First-principles data

Na2BiSbO4 (C2, #5), C2 ordering, 100% unlike pairs
functional: PBEsol+D3(BJ)
remark: doubtful: it relaxed to a cell whose proportions differ from the given one's by over 8%
V/N: 14.2 Å³ per atom

rock-salt RbF (Fm-3m)
functional: LDA
V/N: 20.4 Å³ per atom
experiment: volume 22.43 Å³/atom (diffraction)

WTiMo2Te8 (Pm, #6)
functional: PBE+D3(BJ)
V/N: 24.2 Å³ per atom

LiPd2Sn (Fm-3m, #225)
functional: RPBE
V/N: 16.5 Å³ per atom
experiment: volume 15.36 Å³/atom (diffraction)

HgSnSeTe (P4/mmm, #123)
functional: LDA
V/N: 26.2 Å³ per atom

alpha-CsSnI3 (Pm-3m, #221), +1.2% uniaxial strain parallel to [111]
functional: r²SCAN
V/N: 48.8 Å³ per atom
experiment: unstrained CsSnI3 (Pnma): volume 43.59 Å³/atom (300 K, diffraction)

MnZn3 (P4/mmm, #123), -0.8% isotropic strain within the (001) plane
functional: PET-OMat-S (machine-learned potential)
V/N: 12.9 Å³ per atom
experiment: unstrained MnZn3 (Pm-3m): volume 14.38 Å³/atom (diffraction)

TaW2N3 (P-6m2, #187), +2% isotropic strain within the (0001) plane
functional: LDA
V/N: 10.4 Å³ per atom

Ga2AsSb (P3m1, #156)
functional: PBE+D3(BJ)
V/N: 25.8 Å³ per atom

GeSiO4 (I-4, #82), +2% uniaxial strain parallel to [001]
functional: PBEsol
V/N: 15.5 Å³ per atom

cubic SrSnO3
functional: r²SCAN
remark: doubtful
V/N: 13.4 Å³ per atom
experiment: SrSnO3 (Pnma): volume 13.13 Å³/atom (diffraction)

L10 NiFe, +0.8% uniaxial strain parallel to [001]
functional: PBE
V/N: 11.4 Å³ per atom
experiment: unstrained NiFe (P4/mmm): volume 11.49 Å³/atom (diffraction)

half-Heusler TiNiSi
functional: PET-OMat-S (machine-learned potential)
V/N: 14.5 Å³ per atom
experiment: TiNiSi (Pnma): volume 13.19 Å³/atom (diffraction)

Li4NiPdAs4 (C2/m, #12)
functional: PBEsol
V/N: 17.0 Å³ per atom

In3SbSe3Te3 (Pm, #6)
functional: r²SCAN+rVV10
V/N: 28.6 Å³ per atom

rocksalt AgF, +0.5% isotropic strain within the (110) plane
functional: PBEsol
V/N: 14.5 Å³ per atom
experiment: unstrained AgF (Fm-3m): volume 14.89 Å³/atom (diffraction)